Simulation summary

| Crystal | Symmetry | Theory | Calculated band-gap energy [eV] | experiment |
|---|---|---|---|---|
| Cd3Sr4Se7 | R3 | HSE06 | 2.23 | - |
| Ba2NCl | R-3m | HSE06 | 1.89 | - |
| ZrGa2ZnN4 | R3m | r2SCAN+rVV10 | 2.11 | - |
| GaSe | C2/m | HSE06 | 1.47 | GaSe (P-6m2): band gap = 2.0 eV (300 K) |
| Cd7Sb2 | R-3m | r2SCAN+rVV10 | 0.00 | - |
| U5K8Cs2O20 | I4/mmm | r2SCAN+rVV10 | 1.81 | - |
| AuNaTe | Pnma | r2SCAN | 1.88 | - |
| WTiB4 | P6/mmm | r2SCAN | 0.00 | - |
| RaB2S4 | I4 | HSE06 | 3.90 | - |
| HgAs2O6 | P-31m | HSE06+D3 | 2.81 | - |
| Cs2CuScCl6 | Fm-3m | HSE06 | 3.74 | - |
| BaKP | F-43m | DD-r2SCANH with spin-orbit coupling | 2.28 | - |
| Cd3TeO6 | R3 | DD-r2SCANH with spin-orbit coupling | 3.25 | - |
| double perovskite InBa2SbO6 | - | HSE06 | 2.71 | - |
| Mg2CuO3 | C2/m | r2SCAN | 0.98 | - |
| PbHg3 | Cmmm | PBEsol | 0.00 | - |